Task: estimate the DFT-PBEsol result for Ga$_4$PAsSb$_2$ (Pmm2, orthorhombic).
Answer: lowest zone-center optical phonon frequency (negative if imaginary) 44.82 cm-1

Task: estimate the DFT-r2SCAN result for ScAl$_3$N$_4$ (P3m1, trigonal) (-1% biaxial strain in the (0001) plane).
Answer: volume 11.2 A^3/atom

Task: estimate the DFT-HSE06 result for Mg3CdO4 (Pmm2).
Answer: calculated minimum vertical band gap 3.693 eV

Q: What does DFT-PBEsol give for Nb2PdNiZn2In2 (P-4m2)?
A: The density of electronic states g(E) within roughly 0.2 eV on either side of the Fermi level is 0.859 states/eV per atom, the polycrystalline shear modulus in the Voigt-Reuss-Hill approximation is 26.62 GPa, the E$_{Hill}$ is 75.27 GPa, the c$_{11}$ is 198.3 GPa, the c$_{12}$ is 114.8 GPa and the c$_{13}$ is 139.5 GPa.

Q: What does PET-MAD-S 1.6 (machine-learned potential) give for Al2CF2 (P-3m1)?
A: The lowest zone-center optical phonon frequency (negative if imaginary) is 145.2 cm-1.

Task: estimate the PET-MAD-S 1.6 (machine-learned potential) result for InCu (P6$_3$/mmc, hexagonal) (at 5 GPa).
Answer: volume 17.6 A^3/atom

Task: estimate the DFT (LDA) result for SnGe3S3Te (Pm) (remark: doubtful: it includes the strain energy of another functional's geometry).
Answer: enthalpy of formation -0.26 eV/atom

Q: What does evGW@r2SCAN give for Ag$_4$Sn$_2$SeS$_3$Te$_2$ (P1, triclinic)?
A: The calculated E$_g$ is 0.81 eV.

Q: What does HISS give for OsPt$_5$ (Cmmm, orthorhombic)?
A: The density of electronic states g(E) within roughly 0.2 eV on either side of the Fermi level is 0.894 states/eV per atom.

Task: estimate the PET-OMAD-S (machine-learned potential) result for GaP (gallium monophosphide).
Answer: average κ$_L$ at 300 K 98.25 W/(m·K) and orientation-averaged phonon thermal conductivity at 300 K for isotopically pure material 109.8 W/(m·K)
Measurements on GaP (F-43m) find a thermal conductivity of 77 W/(m K) (300 K, handbook value).

Task: estimate the DFT-PBEsol result for Ca2PdCuP2 (P-6m2) (remark: without LO-TO splitting).
Answer: highest Γ-point phonon frequency 351 cm-1

Task: estimate the DFT-HSE06 result for Zn$_3$TeS$_2$ (I2$_1$2$_1$2$_1$, orthorhombic).
Answer: calculated minimum vertical band gap 2.009 eV

Q: What does DFT-HSE06 give for Sc$_2$GeMoO$_8$ (I-4, tetragonal)?
A: The calculated E$_g$ is 3.76 eV.

Q: What does DFT-HSE06 give for Be2Al2Si2P3N3 (P1) (remark: doubtful)?
A: The m$_h$* (harmonic average over directions) is 0.725 m0.

Q: What does DFT-PBEsol give for BiTlF$_6$ (R-3, rhombohedral)?
A: The unit-cell parameter a is 5.908 Å, the c-axis lattice parameter is 15.38 Å, the volumetric mass density is 5.653 g/cc, the mean nearest-neighbour distance is 2.184 Å, the shortest Tl–neighbor distance in the first coordination shell is 2.175 Å and the longest Tl bond length in the first coordination shell is 2.175 Å.

Task: estimate the BEEF-vdW result for HfZrGe (P4/nmm, tetragonal).
Answer: volume 20.1 A^3/atom

Q: What does HSE12 give for rock-salt PbSe (Fm-3m) (-1.2% biaxial strain in the (110) plane)?
A: The calculated minimum vertical band gap is 0.856 eV, the strain-induced change in total energy is 2.674 meV/atom and the avg. in-plane stress (+ = tension) is -1.242 GPa.
In the lab, unstrained PbSe (rocksalt, Fm-3m) shows a smallest direct gap of 0.29 eV (300 K).

Task: estimate the sX-LDA result for CaF2 (P42/mnm) (remark: doubtful: it includes the strain energy of another functional's geometry).
Answer: relative energy (fluorite-type polymorph taken as zero) 106.5 meV/atom

Task: estimate the DFT-r2SCAN result for Cd2Zr3O8 (C2/m).
Answer: lowest zone-center optical phonon frequency (negative if imaginary) 90.99 cm-1, ⟨ε$_∞$⟩ 4.153 and n$_∞$ (orientational average) 2.038

Task: estimate the MACE-MPA-0 (machine-learned potential) result for InBiTe$_2$ (R3m, rhombohedral) (remark: without LO-TO splitting).
Answer: highest Γ-point phonon frequency 123 cm-1

Q: What does r2SCAN+rVV10 give for IrNi (Pmmn, orthorhombic)?
A: The density of electronic states g(E) within roughly 0.2 eV on either side of the Fermi level is 1.113 states/eV per atom, the average v$_F$ is 3.046 10⁵ m/s, the polarization-averaged intraband plasma energy is 5.577 eV and the ρ × λ (directional average) is 6.843 10⁻¹⁶ Ω m².

Q: What does DFT-r2SCAN give for ReB$_2$ (rhenium diboride) (R-3m, rhombohedral) (+1.6% biaxial strain in the (10-10) plane)?
A: The unit-cell parameter a is 2.956 Å, the c-axis lattice parameter is 21.32 Å, the volumetric mass density is 12.68 g/cc, the mean nearest-neighbour distance is 1.918 Å, the shortest Re–neighbor distance in the first coordination shell is 2.184 Å and the longest Re bond length in the first coordination shell is 2.538 Å.
In the lab, unstrained ReB2 (P63/mmc) shows a density of 12.7 g/cm³.

Q: What does PET-OMat-S (machine-learned potential) give for 2H-copper(I) aluminate (-2% biaxial strain in the (11-20) plane)?
A: The volume is 9.9 A^3/atom.
Experiment gives unstrained CuAlO2 (P63/mmc) a volume of 9.99 Å³/atom (diffraction).

Q: What does PET-MAD-S 1.6 (machine-learned potential) give for MgZr$_2$Al (I4/mmm, tetragonal)?
A: The lowest zone-center optical phonon frequency (negative if imaginary) is 120.8 cm-1.

Task: estimate the PET-OMat-S+D3(BJ) (machine-learned potential) result for Ba$_2$AgP (R-3m, rhombohedral).
Answer: enthalpy of formation -0.60 eV/atom

Task: estimate the DFT-r2SCAN result for Rh$_2$ZnAl (Fm-3m, cubic) (-1% uniaxial strain along [001]) (remark: without LO-TO splitting).
Answer: highest Γ-point phonon frequency 308 cm-1

Q: What does r2SCAN+rVV10 give for HfSe3 (P21/m) (-0.75% uniaxial strain along [010])?
A: The calculated minimum vertical band gap is 0.748 eV.

Q: What does LAK give for FrK$_2$F$_3$ (P-3m1, trigonal) (-1.2% uniaxial strain along [0001])?
A: The calculated minimum vertical band gap is 5.934 eV.

Q: What does r2SCAN+rVV10 give for SrCoF$_6$ (R-3m, rhombohedral)?
A: The net magnetization is 0.62 μ_B/atom.

Q: What does r2SCAN+SOC give for V$_3$Pd$_4$ (P6/mmm, hexagonal)?
A: The enthalpy of formation is -0.16 eV/atom.

Task: estimate the PET-OMat-S (machine-learned potential) result for Zr4SnGe (Imma).
Answer: polycrystalline shear modulus in the Voigt-Reuss-Hill approximation 37.87 GPa, E$_{Hill}$ 101.4 GPa, ω$_{max}$(Γ) of the simulation cell 248.0 cm-1, E$_{mix}$ (ref. Zr$_2$Ge and Zr$_2$Sn, both P4/nmm) 24.92 meV/atom, Poisson's ratio (Hill) 0.339 and longitudinal wave velocity of the polycrystalline aggregate 4.682 km s⁻¹

Q: What does HSE06+D3(BJ) give for Al₄TeSeS₂ (R3m) (at 2 GPa) (remark: without LO-TO splitting)?
A: The highest Γ-point phonon frequency is 498 cm-1.